Calculated properties

BaPbSSe (R3m), Ca substituting for Ba, 1 in 7 | WC (remark: doubtful: it includes the strain energy of another functional's geometry) | energy of substitution: 0.03 eV
monoclinic Ga4AlP5 (#8), V_P^{0} (site 4 of 5), relative to the pure elements, supercell of 30 atoms | GGA-PBEsol (remark: doubtful: it includes the strain energy of another functional's geometry) | defect formation enthalpy ΔH_f: 3.60 eV
ZrTi5N6 (C2/m), (010) surface, 13.7 Å film | r2SCAN+rVV10 (remark: doubtful: it includes the strain energy of another functional's geometry) | surface energy σ: 3.25 J m-2
tetragonal InAlN2 (#122), (110) face, d_slab = 9.9 Å | BLYP (remark: doubtful: it includes the strain energy of another functional's geometry) | surface energy σ: 1.59 J m-2
fluorite-type cobalt disilicide (#225), (111) face, d_slab = 9.2 Å | PW91 | density of states N(E) averaged over approximately E_F ± 0.2 eV: 0.652 states/eV per atom
rhombohedral B2NP (#160) | SevenNet-0 (machine-learned potential) | heat of formation: -0.33 eV per atom
rhombohedral RhCo (#166), (10-10) face, d_slab = 3.8 Å | GGA-PBE | magnetic moment per atom: 1.44 Bohr magnetons per atom
trigonal Ga2TeSe (#164), freestanding sheet, 2-layer | HSE06@PBE | electron affinity: 3.64 eV
SnO2, (100) film, about 7 Å thick | GGA-PBE | ionisation energy: 7.99 eV
tetragonal TiSnO4 (#88) | SevenNet-l3i5 (machine-learned potential) | heat of formation: -2.20 eV per atom
B2 nickel monoaluminide | GGA-PBE | volume: 12.1 Å³/atom; vs experiment: volume 11.96 Å³/atom (diffraction)
orthorhombic Bi2Al4O9 (#55), V_Al^{0} (4-fold site), 30-atom supercell | GGA-PBEsol | net magnetic moment of the simulation cell (spin only): 3 Bohr magnetons | largest local spin magnetic moment μ_spin: 0.551 Bohr magnetons
MoSSe, Cl_Se in a sheet, doped with 14.3% chlorine | HSEsol (remark: doubtful: the cells may be in different spin or electronic states, so their differences needn't come from the stated change) | calculated widest DOS gap near the Fermi level E_F: 1.688 eV
monoclinic Mg2BrCl3 (#12), freestanding sheet, 1L | PBEsol+D3(BJ) | calculated min. direct gap: 5.784 eV
monoclinic Ru3IrO8 (#12), V_Ru^{0} (site 2 of 2), relative to the pure elements, supercell of 24 atoms | SevenNet-0 (machine-learned potential) | defect formation enthalpy ΔH_f: 3.33 eV
cubic TaWMo2 (#225) | GGA-PBEsol | calculated band gap E_g: 0.00 eV
orthorhombic TaNbAsP (#44), (100) face, d_slab = 8.4 Å | GGA-PBEsol | work function Φ: 4.79 eV
YSc5N6 (P2/m) | GGA-PBE | volume: 12.1 Å³/atom
2H-cadmium(II) iodide, freestanding sheet, 4-layer | HSE06@PBE | electron affinity: 3.64 eV
monoclinic Al4P2AsSb (#8), (010) face, d_slab = 4.1 Å | PET-OMAD-S+D3(BJ) (machine-learned potential) | surface energy σ: 0.90 J m-2
alpha-quartz germanium oxide, (0001) face, d_slab = 7.6 Å | HSE06@PBE | calculated min. direct gap: 4.470 eV; vs experiment: bulk GeO2 (hexagonal, quartz type, P3121): band gap 6.6 eV
trigonal Ti3Ta3Al2C4 (#164) | GGA-PBEsol | density of states N(E) averaged over approximately E_F ± 0.4 eV: 0.293 states/eV per atom
rhombohedral Sr2NI (strontium nitride iodide) (#166) | GGA-PBEsol | calculated min. direct gap: 1.846 eV
PdSeO3 (palladium(II) selenite), freestanding sheet | HSE06 hybrid DFT | calculated widest DOS gap near the Fermi level E_F: 2.935 eV | calculated HOMO-LUMO gap: 2.935 eV